Simulation summary

Compound & Symmetry & Case & Theory & Remark & Calculated VBM–CBM gap [eV] & experiment \\
\hline
HfSi & Pnma & on the lattice of TiSi & PBE+SOC & - & 0.00 & - \\
Li2ZnTiH8 & P-1, #2 & +1.5% uniaxial strain along [001] & PBE0 & - & 3.11 & - \\
W3Mn3Pt2 & P-6m2, #187 & +1.5% biaxial strain in the (11-20) plane & DFT (PBE) & - & 0.00 & - \\
ThGeO4 & I41/a & +0.75% biaxial strain in the (001) plane & HSE03 & - & 5.75 & - \\
GaB3N2Sb2 & P3m1 & - & r²SCAN+rVV10 & - & 0.00 & - \\
CaCuZrO4 & I4mm, #107 & - & DFT (PBEsol) & - & 0.00 & - \\
CdBe3S2Se2 & P3m1, #156 & - & SCAN & - & 2.66 & - \\
LiGaF4 & P-43m, #215 & - & DFT (PBEsol) & - & 5.57 & - \\
AuSbO2 & R-3m, #166 & at 2.5 GPa & DFT (PBEsol) & - & 0.00 & - \\
β-diantimony tritelluride & - & at 4 GPa & PBE0 & - & 0.00 & Sb2Te3 (phase not stated): band gap 0.3 eV (approximate value, p-type) \\
MgZn2Se3 & P3m1, #156 & - & revPBE & - & 1.68 & - \\
hexagonal diamond (carbon) & - & -4.5% biaxial strain in the (10-10) plane & GW (G0W0@LDA) & - & 4.34 & unstrained C (diamond, Fd-3m): band gap 5.45 eV \\
ordered Ga0.5Al0.5As & P3m1, #156 & P3m1 order with 50% unlike pairs & DFT (PBE) & - & 0.59 & - \\
InAlO3 & R3c & - & HSE06 hybrid DFT & - & 4.13 & - \\
Cr4NbN5 & Immm, #71 & - & r²SCAN+rVV10 & - & 0.00 & - \\
h-BN & P63/mmc & +1.6% uniaxial strain along [11-20] & GW (G0W0@PBE) & - & 5.00 & unstrained BN (hexagonal, P63/mmc): band gap 6.4 eV (approximate) \\
KBiHf2O6 & C2/m & - & DFT (PBE) & - & 3.05 & - \\
RuIrSi4 & R-3m, #166 & - & SCAN & - & 0.00 & - \\
In2GaN2As & P3m1, #156 & -2% uniaxial strain along [0001] & PBE+D3 & - & 0.00 & - \\
ordered BaZr0.5Ti0.5O3 & P4/mmm, #123 & +3% uniaxial strain along [001] & r²SCAN+rVV10 & - & 2.19 & unstrained BaZr0.5Ti0.5O3 (alloy, Pm-3m): band gap 3.3 eV (diffuse reflectance) \\
GeSc2Te4 & I-4m2, #119 & - & DFT-LDA & doubtful: the gap is so narrow that the bands may be crossed or inverted & 0.05 & - \\
LaNbO4 (lanthanum orthoniobate) & P-4m2, #115 & - & GW (G0W0@PBE) & - & 2.30 & LaNbO4 (C2/c): optical gap 4.35 eV (from a fit that allows for excitons, at an unstated temperature, by diffuse reflectance, on a powder) \\
ScRh6C2S2 & Pm, #6 & - & TPSS & - & 0.00 & - \\
wurtzite indium mononitride & P6_3mc, #186 & +3% uniaxial strain along [0001], other dimensions held & DFT (PBE) & - & 0.00 & unstrained InN (P63mc): band gap 0.7 eV (300 K, direct) \\
BaSnZr2O6 & I-42m & - & HSE06@PBE & - & 3.92 & - \\
InTe & P63/mmc & -2.4% biaxial strain in the (0001) plane & HSE06@PBE & - & 0.83 & InTe (P63/mmc): band gap 1.8 eV (film, 2 layers, scanning tunnelling spectroscopy) \\
SnGeO2 & Cmc21 & at 4 GPa & HSE06@PBE & - & 1.96 & - \\
ordered Si1.5Ge1.5N4 & C2, #5 & - & r2SCAN meta-GGA & - & 3.51 & - \\
AuTlSeTe & P3m1, #156 & at 2 GPa & HSE06 hybrid DFT & - & 0.00 & - \\
ordered Sn0.5Ge0.5 & P6_3/mmc, #194 & at 4.5 GPa & DFT (PBE) & - & 0.00 & - \\
PbH2 (lead(II) hydride) & P4_12_12, #92 & - & DFT (PBEsol) & - & 1.01 & - \\
BeZn3S4 & P3m1, #156 & -1% biaxial strain in the (11-20) plane & SCAN & - & 3.21 & - \\